WMoS4 (Cm), Sc on the Mo site (Sc_Mo) (site 1 of 2), 1 in 6 | PBEsol (remark: doubtful) | net spin magnetic moment per cell: 0.250 Bohr magnetons | maximum atom-resolved spin moment: 0.092 Bohr magnetons
Cs2PbCl6 (P-3m1), (10-10) face, 18.9 Å film | HSE06 | E_surf: 0.09 J m⁻²
full-Heusler HfPd2Sn, (110) face, 11.5 Å film | LDA | DOS near EF (about ±0.2 eV): 0.635 states/eV per atom
W3Si5Ge (C2) | optB88-vdW | calculated band-gap energy: 0.00 eV
Hf2FeCu (Fm-3m), (110) face, 8.9 Å film | r2SCAN+rVV10 | DOS near EF (about ±0.2 eV): 0.738 states/eV per atom | electron spin polarization in an energy window around EF: -15.87 % | maximum atom-resolved spin moment: 1.781 Bohr magnetons
Ti2MoAu (P4/mmm), neutral Ti on the Mo site (Ti_Mo), 32-atom cell | r2SCAN+rVV10 | DOS near EF (about ±0.4 eV): 0.869 states/eV per atom
KTaO3 (C2/c), neutral missing Ta atom (v_Ta) (4-fold site), 40-atom cell | r2SCANh | calculated largest gap near EF: 2.726 eV | calculated E_gap (HOMO-LUMO): 0.104 eV | net spin magnetic moment per cell: 1 Bohr magnetons | maximum atom-resolved spin moment: 0.660 Bohr magnetons [experimental value: KTaO3 (Pm-3m): band gap = 3.6 eV (n-type)]
Cd3AsCl2Br (Pm), neutral missing Br atom (v_Br), 28-atom cell | HSE06 | calculated largest gap near EF: 1.449 eV | calculated E_gap (HOMO-LUMO): 0.000 eV
monoclinic ZrO2, (110) face, 7.3 Å film | HISS | calculated band-gap energy: 6.19 eV [experimental value: bulk ZrO2 (P21/c): band gap = 5.5 eV]
CsCuSe (Cmcm), (100) face, 5.4 Å film | r2SCAN+rVV10+SOC | E_vac − E_CBM: 0.59 eV
NbW2MoS8 (Imm2), neutral missing S atom (v_S) (site 2 of 4), 24-atom cell, from the pure elements | optB88-vdW (remark: doubtful: it includes the strain energy of another functional's geometry) | energy of formation: 2.76 eV
Ru2AuAl3 (P4/mmm), (110) face, 6.5 Å film | LDA (remark: doubtful) | DOS near EF (about ±0.2 eV): 0.552 states/eV per atom
BiSeBr, Sb substituting for Se in a sheet, 1 in 12 | HISS | net spin magnetic moment per cell: 1 Bohr magnetons | maximum atom-resolved spin moment: 0.312 Bohr magnetons
Ti3CuAl2 (P2/m), neutral Al vacancy (site 1 of 3), 24-atom cell, from the pure elements | r2SCAN+D3(BJ)-ATM | energy of formation: 3.13 eV
In2TeMoO8 (Cmmm), (010) face, 10.4 Å film | GAM (remark: doubtful: it includes the strain energy of another functional's geometry) | E_surf: 0.29 J m⁻²
PbSnSSe (R3m) | MACE-MPA-0 (machine-learned potential) (remark: without LO-TO splitting) | top zone-centre optical mode: 228 cm-1
3R-CuAlO2, Fe on the Cu site (Fe_Cu), 25% Fe | r2SCAN | net spin magnetic moment per cell: 3 Bohr magnetons | maximum atom-resolved spin moment: 2.792 Bohr magnetons
KF (Pm-3m), (110) surface, 9.0 Å film | HLE17 | E_vac − E_CBM: 0.92 eV
Ba2LaFe3O9 (P-3m1), neutral missing Ba atom (v_Ba), 45-atom cell | EV93 | DOS near EF (about ±0.4 eV): 0.271 states/eV per atom | electron spin polarization in an energy window around EF: -19.43 % | net spin magnetic moment per cell: 33.67 Bohr magnetons | maximum atom-resolved spin moment: 3.228 Bohr magnetons
Fe2CuAl3 (P4/mmm) | PBEsol | vt (polycrystal): 3.978 km/s | Debye temperature from elastic constants: 577.4 K
SrAg2GeS4 (I222), (001) surface, 3.8 Å film | PET-MAD-S 1.6 (machine-learned potential) | E_surf: 0.43 J m⁻²
Sc3CoIn2 (P4/mmm), (110) surface, 6.7 Å film | HSE06 (remark: doubtful) | E_vac − EF: 3.97 eV
Ag2ZnSiO4 (I-4), (100) face, 12.4 Å film | LDA | calculated band-gap energy: 0.64 eV
SnGe2SiSe7S (P1) | WC (remark: doubtful: it includes the strain energy of another functional's geometry) | ΔEf: -0.29 eV/atom
SrIn5 (F-43m) | HSE12s | DOS near EF (about ±0.4 eV): 0.494 states/eV per atom
YNi2B2C (I4/mmm), (100) surface, 5.3 Å film | r2SCAN | E_surf: 2.37 J m⁻²
Ru4IrNiAl4 (P4mm) | HSE06 | DOS near EF (about ±0.2 eV): 0.418 states/eV per atom
Mn2As (F-43m), (110) face, 7.7 Å film | LDA (remark: doubtful) | E_vac − EF: 4.74 eV
Zr3PdAl3Ge2 (P31m) | PBEsol | DOS near EF (about ±0.4 eV): 0.646 states/eV per atom
MnFe3Se4 (P-42m), As on the Se site (As_Se), 1 in 16 | HSE06 | DOS near EF (about ±0.4 eV): 0.005 states/eV per atom | net spin magnetic moment per cell: 3 Bohr magnetons | maximum atom-resolved spin moment: 3.794 Bohr magnetons
La6PtSe3S2 (P-1), neutral C interstitial defect (C_i), 36-atom cell | vdW-DF-cx | DOS near EF (about ±0.4 eV): 0.560 states/eV per atom
TiVO4 (I41md), N on the O site (N_O) (next to 1 Ti and 2 V), 1 in 24 | r2SCAN | DOS near EF (about ±0.4 eV): 0.234 states/eV per atom | electron spin polarization in an energy window around EF: 99.06 % | net spin magnetic moment per cell: 5 Bohr magnetons | maximum atom-resolved spin moment: 0.869 Bohr magnetons